First-principles data

[PBE+D3(BJ)] Bi2BrI5 (space group Cm), sheet, 2 layers: theoretical band-gap energy = 2.35 eV
[PBE] ordered PbSe₀.₅Te₀.₅ (space group R-3m, rhombohedral): cell volume per atom = 32.6 Å3/atom
[r²SCAN] TaNbCN (space group P-6, hexagonal), phosphorus incorporated on the carbon sublattice (P_C), 11.1% P: density of states within about 0.4 eV of the Fermi energy = 0.253 states/eV per atom
[rigid-ion Morse (force field)] Mg3ZnGe4O12 (space group C2): Voigt–Reuss–Hill shear modulus = 42.74 GPa, polycrystalline Young's modulus (Hill) = 104.1 GPa, highest Gamma-point phonon wavenumber of the calculated cell = 919.2 1/cm, VRH Poisson's ratio = 0.217, speed of sound (longitudinal, polycrystalline) = 5.126 km/s, shear sound speed (polycrystalline) = 3.080 km/s
[PBEsol] ordered SnSe₀.₂Te₀.₈ (space group R-3m, rhombohedral), (11-20) surface plane, 4.4 Å film: mean NN distance = 2.874 angstrom, film thickness measured between the outermost atomic centers = 2.271 angstrom, closest atom–atom distance = 2.744 angstrom
[LDA] MgAl (space group R-3m, rhombohedral), (10-10) surface plane, 3.5 Å film: theoretical band-gap energy = 0.00 eV [measured: bulk MgAl (phase not stated): band gap 0 eV (metallic, no gap)]
[r²SCAN+rVV10] LaNi4Al (space group P-6m2): density of states within about 0.4 eV of the Fermi energy = 0.633 states/eV per atom
[PBEsol] B3 AlP: theoretical band-gap energy = 1.49 eV [measured: band gap 2.45 eV (300 K, indirect)]
[PBE] In₂GaAlN₄ (space group Cm, monoclinic), neutral aluminum vacancy (V_Al), 32-atom cell (remark: doubtful: the moment doesn't fit the electron count, so bands are partly filled on this k-mesh): theoretical electronic gap between occupied and empty levels = 0.000 eV
[SevenNet-l3i5 (machine-learned potential)] Fe₃CoIr₃In (space group Pmmm, orthorhombic): cell volume per atom = 13.9 Å3/atom
[TPSS] marcasite RuP₂, neutral ruthenium vacancy (V_Ru), 24-atom cell: theoretical electronic gap between occupied and empty levels = 0.000 eV
[PBEsol] rosiaite-type PbSb₂O₆: mean clamped-ion dielectric constant = 4.514, polarization-averaged long-wavelength refractive index = 2.125 [measured: refractive index 2.092 (at 589 nm, in the basal plane, immersion in Cargille liquids)]
[PBE] ZrAl₃ (space group C2/m, monoclinic), tungsten incorporated on the zirconium sublattice (W_Zr), 1 in 8 (remark: doubtful: it includes the strain energy of another functional's geometry): substitution energy E_sub = 2.15 eV
[LDA+U] sulvanite-type Cu₃TaSe₄, neutral copper-on-tantalum antisite defect (Cu_Ta), 32-atom cell: M_tot per cell = 1.997 μ_B, highest spin magnetic moment among all atomic sites = 0.198 μ_B
[PBEsol] Ga2TaNbO8 (space group I-42d): ρ = 6.155 g/cm³, mean NN distance = 1.964 angstrom, lattice parameter along the a axis = 5.397 angstrom, length of lattice vector c = 20.05 angstrom, mean Nb–neighbor distance (6 nearest neighbors) = 1.972 angstrom, mean Ta–neighbor distance (6 nearest neighbors) = 1.973 angstrom
[PBE+D3(BJ)] WMoSSe₃ (space group P3m1, trigonal), chlorine incorporated on the selenium sublattice (Cl_Se) (site 2 of 3), 1 in 12: lattice parameter along the a axis = 3.232 angstrom, length of lattice vector c = 12.57 angstrom, mean dopant-site bond length (CN = 3) = 2.516 angstrom, relative change in volume per atom = -1.062 %
[LDA] InP (space group P4/nmm, tetragonal), isolated sheet, 4 layers: WF = 5.95 eV [measured: InP (zincblende, F-43m): work function 4.65 eV (5e+15 carriers per cm³, 300 K, n-type, photoemission)]
[revPBE+D3(BJ)] fluorite-type LuH₂ (space group Fm-3m, cubic): density of states within about 0.2 eV of the Fermi energy = 0.194 states/eV per atom, mean Fermi velocity ⟨vF⟩ = 7.208 10⁵ m/s
[r²SCAN] ordered In₀.₅Ga₀.₅P (space group Amm2, orthorhombic): cell volume per atom = 22.9 Å3/atom
[HSE06@PBE] ordered In₀.₆Al₀.₄As (space group Imm2, orthorhombic), (100) surface plane, 4.2 Å film: theoretical direct band gap = 2.230 eV
[PBE] LaYO3 (space group P3m1), (11-20) surface, 3.8 Å film: mean NN distance = 2.177 angstrom, film thickness measured between the outermost atomic centers = 2.514 angstrom, closest atom–atom distance = 2.142 angstrom
[PBEsol+D3(BJ)] 6H-CdI2 (space group P3m1): cell volume per atom = 32.7 Å3/atom [measured: CdI2 (R-3m): volume 35.47 Å³/atom (diffraction)]
[LDA] rock-salt KI, neutral oxygen at an interstitial site (Oᵢ), 32-atom cell, K-rich (remark: doubtful: it includes the strain energy of another functional's geometry): E_f = 0.11 eV
[rev-vdW-DF2] Sn₂GeSe₆ (space group C2/m, monoclinic), isolated sheet, 1 layer: ionization potential = 5.98 eV